Simulation summary

| crystal | space group | case | theory | remark | result | measured |
|---|---|---|---|---|---|---|
| Rh2O3(III)-type indium sesquioxide | - | -1.5% (001) biaxial strain | GGA-PBE | - | volume 13 Å³ per atom | unstrained In2O3 (R-3c): volume 12.61 Å³/atom (diffraction) |
| yttrium monoaluminate | R-3c, no. 167 | - | GGA-PBEsol | - | lattice constant a 5.257 Å; lattice constant c 12.60 Å; density 5.417 g/cm³; mean distance to the nearest neighbour 1.956 Å; shortest distance from Al to its first shell of neighbours 1.888 Å; longest distance from Al to its first shell of neighbours 1.888 Å | YAlO3 (orthorhombic perovskite, Pnma): density 5.35 g/cm³ |
| Pb2SSe | P3m1, no. 156 | - | GGA-PBE | - | hole mass (harmonic mean over directions) 0.363 m_e; elastic constant C11 47.87 GPa; elastic constant C12 49.31 GPa; elastic constant C13 11.24 GPa; elastic constant C33 49.12 GPa | - |
| NaCl-type gadolinium monobismuthide | - | - | GGA-PBEsol | - | calculated band gap 0.0 eV | - |
| NiPt | P3m1 | -1.6% biaxial strain in the (11-20) plane | MEAM (force field) | - | volume 13 Å³ per atom | - |
| HfGeSi2O8 | I-4m2, no. 119 | - | GGA-PBE | - | hole mass (harmonic mean over directions) 2.051 m_e | - |
| ZnPbO2 (zinc lead oxide) | P4mm, no. 99 | uniaxial [110] strain of -0.8% | rev-vdW-DF2 | - | energy relative to the unstrained cell 0.554 meV/atom; uniaxial stress, positive in tension -1.350 GPa | - |
| CsKPdBr4 (cesium potassium palladium bromide) | Pmmm, no. 47 | [100]–[010] shear strain: +6.75% | HSE06 hybrid DFT | - | calculated band gap 2.6 eV | - |
| CaPbTi2O6 (calcium lead titanium oxide) | P4mm, no. 99 | 10 GPa | GGA-PBE | without LO-TO splitting | highest zone-center phonon 830 cm⁻¹ | - |
| WReO6 (tungsten rhenium oxide) | P4/mmm, no. 123 | 6 GPa | GGA-PBE | - | lattice constant a 3.783 Å; lattice constant c 7.570 Å; density 7.143 g/cm³; mean distance to the nearest neighbour 1.885 Å; shortest distance from Re to its first shell of neighbours 1.873 Å; longest distance from Re to its first shell of neighbours 1.892 Å | - |
| TaVS8 (tantalum vanadium sulfide) | P422, no. 89 | - | PET-OMat-S (machine-learned potential) | - | volume 18 Å³ per atom | - |
| Ag2Nb3S6Te | Amm2, no. 38 | -3% (001) biaxial strain | PET-OMAD-S (machine-learned potential) | - | volume 18 Å³ per atom | - |
| HfSn2SiO8 | C2/m, no. 12 | - | HSE06@PBE | - | calculated smallest direct gap 3.896 eV | - |
| Mo10Ge3Si3 | Fmm2 | -3.6% uniaxial strain along [100], other dimensions held | GGA-PBE | - | density of states within about 0.4 eV of the Fermi level 0.598 states/eV per atom; energy relative to the unstrained cell 24.69 meV/atom; uniaxial stress, positive in tension -15.41 GPa | - |
| Pb2InNbO6 | Amm2 | - | HSE06@PBE | - | calculated band gap 4.0 eV | - |
| NaNbO3 | R3c | - | GGA-PBEsol | - | shear modulus (Hill average) 52.45 GPa; Young's modulus (Hill average) 136.7 GPa; elastic constant C11 210.4 GPa; elastic constant C12 75.17 GPa; elastic constant C13 68.16 GPa | - |
| WCoGe (tungsten cobalt germanide) | P-62m, no. 189 | ferromagnetic (0001) planes stacked antiferromagnetically | LDA (VWN) | - | calculated band gap 0.0 eV | - |
| CuC5N3H4S | P21 | at 6 GPa | r²SCAN+D3(BJ) | - | volume 9 Å³ per atom | CuC5N3H4S (P21) at ambient pressure: volume 12.08 Å³/atom (293 K, diffraction) |
| TlGaSeTe | Amm2, no. 38 | - | WC | doubtful: it includes the strain energy of another functional's geometry | formation energy -0.4 eV per atom | - |
| dicalcium stannate | Pbam, no. 55 | uniaxial [001] strain of -0.5% | GGA-PBE | - | lattice constant a 5.795 Å; lattice constant b 9.849 Å; lattice constant c 3.286 Å; density 4.655 g/cm³; mean distance to the nearest neighbour 2.178 Å; shortest distance from Sn to its first shell of neighbours 2.058 Å | Ca2SnO4 (orthorhombic Pb2PtO4-type, Pbam): a = 5.75, b = 9.699, c = 3.266 Å (powder XRD, on the paper's own axes) |
| Hf2PbSiO8 | I-4m2, no. 119 | - | GGA-PBEsol | - | electron effective mass 0.57 electron masses | - |
| cubic Laves phase LaAl2 | Fd-3m | - | PET-MAD-S 1.6 (machine-learned potential) | - | lowest optical phonon at the zone centre (negative if imaginary) 84.12 cm⁻¹ | - |
| Li2Ag3F6 (lithium silver fluoride) | C2/m, no. 12 | in the unit cell of Li2Cu3F6 | GGA-PBE | doubtful: the average over energy may be far from the value at the Fermi level itself, and can even change the other way | density of states within about 0.4 eV of the Fermi level 0.461 states/eV per atom | - |
| dihafnium sulfide | P6_3/mmc, no. 194 | +0.75% (11-20) biaxial strain | PW91 | - | density of states within about 0.2 eV of the Fermi level 0.426 states/eV per atom | - |